Simulation summary

When SrCo3AlGa (P63/mmc) is calculated with HSE06 (remark: doubtful), the ΔHf is -0.23 eV atom⁻¹.
When Mg2TiSnO6 (R3) is calculated with r2SCAN (remark: doubtful), the electron effective mass is 1.19 mₑ.
We ran PBEsol on BaCuAs2 (Cmcm) (-1.5% biaxial strain in the (001) plane) and found that its V/N is 21.5 Å³ per atom.
When Cs3Ag2Br (P4/mmm) is calculated with PBEsol, the B0 is 11 GPa.
We ran MACE-MPA-0 (machine-learned potential) on In2Al5Sb4As3 (R3m) (remark: without LO-TO splitting) and found that its maximum zone-center phonon frequency (no LO-TO splitting) is 328 1/cm.
When Ba2Cd2P2O (I4/mmm) (on the lattice of Ba2Sr2P2O) is calculated with r2SCAN, the N(E) within ~0.2 eV of EF is 0.226 states/eV per atom.
When MgScIrCu (F-43m) is calculated with HSE12s, the theoretical Eg is 0.00 eV.
We ran HSE06 on Mg2YIr2 (I4/mmm) and found that its V/N is 19.4 Å³ per atom.
When Ca3W2N6 (I4/mmm) (-3.6% biaxial strain in the (001) plane) is calculated with PBEsol, the N(E) within ~0.4 eV of EF is 0.106 states/eV per atom, the strain energy is 38.87 meV per atom and the mean in-plane normal stress in the tension-positive convention is -13.04 GPa.
We ran PBEsol on Ca2SiGeO6 (Fm-3m) and found that its ε∞ (isotropic average) is 4.061, its n∞ (orientational average) is 2.015 and its extraordinary minus ordinary refractive index is 0.000.
We ran TASK on LiY2C3O9F (P-6m2) and found that its electron effective mass is 1.88 mₑ.
We ran LAK on AuCrO2 (P63/mmc) (remark: not the ground state) and found that its V/N is 12.7 Å³ per atom.
We ran LDA on Hg3SnSeTe3 (P4/mmm) and found that its elastic modulus C33 is 120.9 GPa, its elastic modulus C44 is 18.24 GPa, its Poisson's ratio (Hill) is 0.321, its polycrystalline P-wave velocity is 3.190 km/s, its transverse sound velocity vt of the polycrystalline aggregate is 1.639 km/s and its Debye temperature (elastic) is 183.3 K.
When W2ZrTiN4 (P3m1) is calculated with r2SCAN, the V/N is 10.4 Å³ per atom.
When Sc2HfN (Immm) is calculated with PBEsol, the Poisson's ratio (Hill) is 0.336, the polycrystalline P-wave velocity is 4.877 km/s, the transverse sound velocity vt of the polycrystalline aggregate is 2.422 km/s and the Debye temperature (elastic) is 311.5 K.
We ran TASK on φ-AgIn2 (-2% biaxial strain in the (001) plane) and found that its N(E) within ~0.2 eV of EF is 0.337 states/eV per atom.
When Ca4Au2BiP (P2/m) is calculated with HISS, the V/N is 25.2 Å³ per atom.
When TaFeIr2 (I-4m2) is calculated with HSE12s (remark: not the ground state), the theoretical Eg is 0.00 eV.
When La8Se11S (Pm) is calculated with N12, the ΔHf is -1.97 eV atom⁻¹.
When RbAg2H2F (I4/mmm) is calculated with r2SCAN, the wavenumber of the lowest-lying optical phonon at the Brillouin zone centre (negative if imaginary) is -660.7 1/cm.
When AgHS (Aem2) (+1.5% biaxial strain in the (100) plane) is calculated with HSE06+D3 (remark: without LO-TO splitting), the maximum zone-center phonon frequency (no LO-TO splitting) is 2575 1/cm.
We ran HSE06 on LaTi2Ir3 (P4/mmm) (remark: without LO-TO splitting) and found that its maximum zone-center phonon frequency (no LO-TO splitting) is 356 1/cm.
When BaSrMgP2 (Cm) is calculated with PET-MAD-S 1.6+D3(BJ) (machine-learned potential), the ΔHf is -1.24 eV atom⁻¹.
When Al4N3P (Pm) is calculated with PBEsol, the electron effective mass is 0.25 mₑ.
When Rh2PtIn (P4/mmm) is calculated with HSE06, the V/N is 15.3 Å³ per atom.
We ran r2SCAN on BaTiNb2O8 (P-3m1) (-3% uniaxial strain along [11-20]) and found that its strain energy is 4.210 meV per atom and its uniaxial stress (tension positive) is -2.605 GPa.
When CsK2Sb (Fm-3m) is calculated with PBEsol on HSE06 bands with spin–orbit coupling, the electron mobility averaged over all directions at room temperature is 233.7 cm²/(V s), the mean electron mobility in the plane of strain at room temperature is 233.7 cm²/(V s) and the cross-plane electron mobility (normal to the strained plane, 300 K) is 233.7 cm²/(V s).
We ran HSE06 on Pt2PdB (Imma) and found that its N(E) within ~0.4 eV of EF is 0.364 states/eV per atom.
When NaLiSrSiO4 (I-4) is calculated with HSE06, the theoretical lowest direct band-gap energy E_dir is 6.792 eV.
When InPO4 (Cmcm) is measured, the bulk modulus is 97 GPa (powder, synchrotron XRD in a diamond anvil cell). When InPO4 (F-43m) is calculated with vdW-DF2, the B0 is 80 GPa.
We ran PET-OMat-S (machine-learned potential) on Cu2GeSTe2 (Imm2) (+3% uniaxial strain along [001]) (remark: without LO-TO splitting) and found that its maximum zone-center phonon frequency (no LO-TO splitting) is 266 1/cm.
We ran r2SCAN on Mo4Cu3Pt (Cmm2) and found that its ΔHf is 0.09 eV atom⁻¹.